Computed values

We ran LDA on hexagonal RhCo intermetallic [P-6m2] (+3% biaxial (0001) strain at constant perpendicular cell length) and found that its net magnetization is 1.27 μ_B/atom.
When rhombohedral AgCuPdSn intermetallic [R3m] is calculated with PBEsol, the mean atomic volume is 15.9 Å^3/atom.
We ran PBE+U on monoclinic CrP3O9 (chromium metaphosphate) [Cc] and found that its lattice constant a is 11.47 Å, its b-axis length is 6.620 Å, its unit cell dimension c is 9.678 Å and its β (conventional cell) is 90.10 deg.
When monoclinic GeSi2N4 [P2_1/m] (ε_biax = +0.8% in the (001) plane) is calculated with HSE06@PBE, the theoretical bandgap is 4.89 eV.
When hexagonal MoWS2Te2 [P-6m2] is calculated with optB88-vdW, the mean atomic volume is 22.4 Å^3/atom.
When AgNiCu2 [P4mm] (on the lattice of CoNiCu2) is calculated with PBE, the Fermi-surface average of vF is 6.019 10⁵ m/s.
When monoclinic Sc5YN6 (scandium yttrium nitride) [C2/m] is calculated with PBEsol (remark: without LO-TO splitting), the highest optical phonon frequency at Γ is 645 cm-1.
We ran SevenNet-0 (machine-learned potential) on cubic ordered Sn0.625Ge0.375 [P-43m] and found that its K0 is 41 GPa.
We ran LDA on cubic CdV2O6 (cadmium metavanadate) [Fm-3m] (P = 5 GPa) (remark: doubtful: the gap is so narrow that the bands may be crossed or inverted) and found that its theoretical bandgap is 0.03 eV.
We ran r2SCAN+rVV10 on 2H-WS2 [P63/mmc] (+1.5% biaxial strain in the (0001) plane) and found that its mean atomic volume is 18.6 Å^3/atom. Experiment gives unstrained WS2 (P63/mmc) a volume of 17.68 Å³/atom (diffraction).
We ran PBE on CuAl [P-6m2] and found that its lattice constant a is 2.795 Å, its unit cell dimension c is 4.068 Å, its theoretical density is 5.463 g/cm³, its mean nearest-neighbor separation is 2.596 Å, its shortest Al–neighbor distance in the first coordination shell is 2.596 Å and its longest Al–neighbour distance in the first coordination sphere is 2.795 Å. When CuAl (η, C2/m) is measured, the density is 5.31 g/cm³.
When tetragonal LaLuAl2O6 (lanthanum lutetium aluminum oxide) [I-42m] (in the LaBiAl2O6 lattice) is calculated with r2SCAN, the mean nearest-neighbor separation is 2.016 Å and the mean distance d_avg of the 12 nearest atoms from the Lu site is 2.678 Å.